DFT results

With DFT-PBEsol, we obtain for tetragonal Sc$_2$FeCuCo$_4$C$_2$ (I4/mmm) (pressure: 4 GPa) (remark: without LO-TO splitting) a top optical phonon of 742 cm-1.

With hybrid DFT (HSE06), we obtain for tetragonal HfCrAg (P4/nmm) (same cell size and shape as HfNbAg) (remark: without LO-TO splitting) a top optical phonon of 282 cm-1.

Calculations on hexagonal TiRhAl$_2$ (P$\bar{6}$m2) with DFT (LDA) (remark: without LO-TO splitting) yield a top optical phonon of 353 cm-1.

Calculations on orthorhombic La$_2$NiZn (Amm2) (pressure: 6 GPa) with DFT-PBEsol (remark: without LO-TO splitting) yield a top optical phonon of 217 cm-1.

Calculations on hexagonal vanadium monoselenide (P6$_3$/mmc) ([0001] axis strained uniaxially by +2%) with hybrid DFT (HSE06) (remark: not the ground state; without LO-TO splitting) yield a top optical phonon of 255 cm-1.

With DFT-PBEsol, we obtain for tetragonal YAu$_3$P (I4mm) (remark: without LO-TO splitting) a top optical phonon of 352 cm-1.

With DFT (r2SCAN), we obtain for monoclinic K$_3$MgCdBiO$_6$ (C2) (remark: without LO-TO splitting) a top optical phonon of 527 cm-1.

Calculations on orthorhombic PtAu$_5$ (Cmmm) (-3.6% biaxial strain in (100), no Poisson relaxation) with DFT-PBEsol (remark: without LO-TO splitting) yield a top optical phonon of 198 cm-1.

In experiments on Sn3O4 (monoclinic, P21/c), the highest zone-centre phonon is 700 cm⁻¹ (film, 295 K, Raman). Calculations on monoclinic tritin tetroxide (P2$_1$/c) with DFT (LDA) (remark: without LO-TO splitting) yield a top optical phonon of 701 cm-1.

Calculations on trigonal TiSeTe (P$\bar{3}$m1) (same cell size and shape as HfSeTe) with BEEF-vdW (remark: without LO-TO splitting) yield a top optical phonon of 235 cm-1.

Calculations on orthorhombic ZrTiNbN$_3$ (Imm2) with MACE-MPA-0 (machine-learned potential) (remark: without LO-TO splitting) yield a top optical phonon of 484 cm-1.

With optPBE-vdW, we obtain for tetragonal SrAu$_2$Si$_2$ (I4/mmm) (remark: doubtful; without LO-TO splitting) a top optical phonon of 363 cm-1.

With SOGGA11, we obtain for trigonal Cd$_3$HgSTe$_3$ (P3m1) ([11$\bar{2}$0] axis strained uniaxially by -1.5%) (remark: without LO-TO splitting) a top optical phonon of 256 cm-1.

Calculations on cubic Na$_2$PdH$_6$ (Fm$\bar{3}$m) (+3% strain along [001], no Poisson relaxation) with DFT (r2SCAN) (remark: without LO-TO splitting) yield a top optical phonon of 1999 cm-1.

Calculations on tetragonal Mo$_4$WRu$_3$ (P4/mmm) with DFT-PBEsol (remark: without LO-TO splitting) yield a top optical phonon of 209 cm-1.

With DFT-PBEsol, we obtain for monoclinic Bi$_4$As$_2$Se$_3$S (Cm) (remark: without LO-TO splitting) a top optical phonon of 264 cm-1.

Calculations on NaLi2KI4 (I-42m) with SevenNet-0 (machine-learned potential) (remark: without LO-TO splitting) yield a top optical phonon of 257 cm-1.

With DFT-PBEsol, we obtain for rhombohedral InAl$_2$BP$_4$ (R3m) (remark: without LO-TO splitting) a top optical phonon of 717 cm-1.

Calculations on tetragonal LaPt$_2$Cu$_2$ (P4/mmm) with hybrid DFT (HSE06) (remark: without LO-TO splitting) yield a top optical phonon of 231 cm-1.

With DFT (r2SCAN), we obtain for Rb2BiSbO4 (C2) (+1.5% uniaxial strain along [100]) (remark: without LO-TO splitting) a top optical phonon of 610 cm-1.

With DFT-PBEsol, we obtain for tetragonal BaNiZnAs$_2$ (I$\bar{4}$m2) (remark: without LO-TO splitting) a top optical phonon of 227 cm-1.

Calculations on rhombohedral MgSnSe$_2$ (R$\bar{3}$m) (pressure: 2 GPa) with DFT-PBEsol (remark: without LO-TO splitting) yield a top optical phonon of 294 cm-1.

With hybrid DFT (HSE06), we obtain for Hf2Mn3Ga (R-3m) (remark: without LO-TO splitting) a top optical phonon of 336 cm-1.

Calculations on rhombohedral RbTlS (R3m) with DFT (r2SCAN) (remark: without LO-TO splitting) yield a top optical phonon of 207 cm-1.

With DFT (r2SCAN), we obtain for Ba3CdO4 (Cmmm) (remark: without LO-TO splitting) a top optical phonon of 446 cm-1.

Calculations on tetragonal In$_7$PSb$_6$ (I$\bar{4}$m2) with SevenNet-0 (machine-learned potential) (remark: without LO-TO splitting) yield a top optical phonon of 253 cm-1.

Calculations on tetragonal Hf$_3$Pd$_2$Zn (P4mm) with MACE-MPA-0 (machine-learned potential) (remark: without LO-TO splitting) yield a top optical phonon of 166 cm-1.

Calculations on NbNi (P21/m) with hybrid DFT (HSE06) (remark: without LO-TO splitting) yield a top optical phonon of 259 cm-1.

With DFT (LDA), we obtain for cubic MgNiCuZn (F$\bar{4}$3m) (remark: without LO-TO splitting) a top optical phonon of 343 cm-1.

Calculations on ReRh2 (Cmcm) with DFT (r2SCAN) (remark: without LO-TO splitting) yield a top optical phonon of 259 cm-1.

With DFT (r2SCAN), we obtain for trigonal BaInAlGe$_2$ (P3m1) (remark: without LO-TO splitting) a top optical phonon of 252 cm-1.

With hybrid DFT (HSE06), we obtain for TaV$_2$ Laves phase (Fd$\bar{3}$m) (+1.6% (111) biaxial strain) (remark: without LO-TO splitting) a top optical phonon of 326 cm-1.